Calculated properties

rVV10 gives monoclinic TiTeSe [Cm, No. 8] a computed energy band gap of 0.0 eV. r²SCAN+SOC gives tetragonal IrRhPt10 [I4/mmm, No. 139] (at 4.5 GPa) an electronic density of states near the Fermi level (within about 0.4 eV) of 1.326 states/eV per atom. DFT-PBEsol predicts that CaAu2P [Cm] has a V/N of 21 Å³/atom. DFT-HSE06 gives orthorhombic CaNi2Si [Pmmn, No. 59] an E_f of -0.6 eV atom⁻¹. evGW0@r²SCAN predicts that Cu2BiAlOSe3 [P1] has a computed energy band gap of 0.8 eV. CHGNet 0.3.0 (machine-learned potential) predicts that orthorhombic VRuO4 [Cmmm, No. 65] (on the lattice of TaRuO4) (remark: without LO-TO splitting) has a highest phonon wavenumber at q = 0 (without LO–TO splitting) of 462 1/cm. MACE-MPA-0 (machine-learned potential) predicts that monoclinic AuAsTe4 [C2/m, No. 12] (+0.75% uniaxial strain along [100]) has a lowest optical phonon frequency at Γ (imaginary shown as negative) of 31.20 1/cm. optB88-vdW gives Au2AsPSe8 [P1] a V/N of 30 Å³/atom. DFT-r2SCAN gives ScCa2BiO6 [R3] a V/N of 13 Å³/atom. DFT-HSE06 gives rhombohedral InAl4AsSb4 [R3m, No. 160] (remark: doubtful: it includes the strain energy of another functional's geometry) an E_f of -0.3 eV atom⁻¹. PET-OMAD-S (machine-learned potential) predicts that Sc3Y2N5 [I4/mmm] has a V/N of 12 Å³/atom. PET-MAD-S 1.6 (machine-learned potential) predicts that hexagonal Mg2LaCdP3 [P6_3/mmc, No. 194] (on the lattice of Mg2LaZnP3) (remark: without LO-TO splitting) has a highest phonon wavenumber at q = 0 (without LO–TO splitting) of 372 1/cm. DFT-PBEsol gives FrNa2I2Br [Cm] (remark: doubtful) a harmonic average of the effective mass of holes over crystal directions of 1.311 m_0. DFT-r2SCAN gives orthorhombic Cd2TlPN4 [Pmn2_1, No. 31] a computed energy band gap of 0.0 eV. DFT-r2SCAN predicts that monoclinic VMoSb4 [Cm, No. 8] (remark: without LO-TO splitting) has a highest phonon wavenumber at q = 0 (without LO–TO splitting) of 277 1/cm. HSEsol gives RbTlHfF6 [P312] a computed energy band gap of 6.2 eV. Measurements on unstrained C (graphite, P63/mmc) find a highest zone-centre phonon of 1588 cm⁻¹ (E1u infrared-active mode, infrared spectroscopy). r²SCAN+rVV10 gives hexagonal graphite (C) (+1.2% shear strain between [11-20] and [0001]) (remark: doubtful: the differences between the cells may be largely numerical noise or rounding; without LO-TO splitting) a highest phonon wavenumber at q = 0 (without LO–TO splitting) of 1611 1/cm. DFT-HSE06 predicts that trigonal InAl3P2Sb2 [P3m1, No. 156] has an E_f of -0.3 eV atom⁻¹. MACE-MPA-0 (machine-learned potential) gives orthorhombic Cs2Ag2TiTe4 [C222, No. 21] (remark: without LO-TO splitting) a highest phonon wavenumber at q = 0 (without LO–TO splitting) of 251 1/cm. PET-OMat-S (machine-learned potential) predicts that tetragonal Sr2RhAuN [P4/mmm, No. 123] has a bulk elastic modulus of 66 GPa. G0W0+BSE gives hexagonal YHBrI [P6_3mc, No. 186] an Eb (lowest direct exciton) of 0.424 eV and a n at 589 nm including e–h interaction of 2.249. DFT-PBEsol predicts that rhombohedral Na2ScO6Br [R-3, No. 148] (remark: doubtful: two programs disagree under PBEsol) has a CBM effective mass of 1.01 m_0. DFT-PBEsol gives rhombohedral In2Al3P4Sb [R3m, No. 160] (remark: without LO-TO splitting) a highest phonon wavenumber at q = 0 (without LO–TO splitting) of 438 1/cm. In the lab, NO2 (P21/c) at ambient pressure shows a volume of 13.54 Å³/atom (228 K, diffraction). PBEsol+D3 predicts that monoclinic NO2 (at 6 GPa) has a V/N of 10 Å³/atom. DFT-HSE06 gives Ti3TaAl4 [C2/m] an electronic density of states near the Fermi level (within about 0.2 eV) of 0.503 states/eV per atom. DFT-PBEsol gives orthorhombic Mg7HgO8 [Pmmm, No. 47] (remark: without LO-TO splitting) a highest phonon wavenumber at q = 0 (without LO–TO splitting) of 612 1/cm. Experimentally, HfN (Fm-3m) has a volume of 11.53 Å³/atom (diffraction). DFT-PBEsol predicts that rock-salt HfN [Fm-3m, No. 225] has a V/N of 11 Å³/atom. rVV10 predicts that MgCuZn2O4 [Pmm2] (remark: doubtful: the gap is so narrow that the bands may be inverted) has a CBM effective mass of 0.92 m_0. r²SCAN+SOC gives tetragonal BaZnAl3 [I4mm, No. 107] an E_f of -0.3 eV atom⁻¹. Stillinger-Weber (force field) predicts that Cd7HgS8 [P3m1] has a modulus of rigidity (Hill average) of 39.11 GPa, a VRH-averaged elastic modulus E of 96.93 GPa, a C11 of 116.4 GPa, a C12 of 36.56 GPa, a C13 of 32.62 GPa and a C33 of 121.2 GPa. DFT (LDA) gives 1T-VTe2 [P-3m1, No. 164] (+2.25% shear strain between [1-100] and [11-20]) a computed energy band gap of 0.0 eV. DFT-HSE06 gives tetragonal ThNBr [P4/nmm, No. 129] (-0.5% biaxial strain in the (001) plane) (remark: doubtful: it relaxed to a cell whose proportions differ from the given one's by over 8%) a V/N of 24 Å³/atom.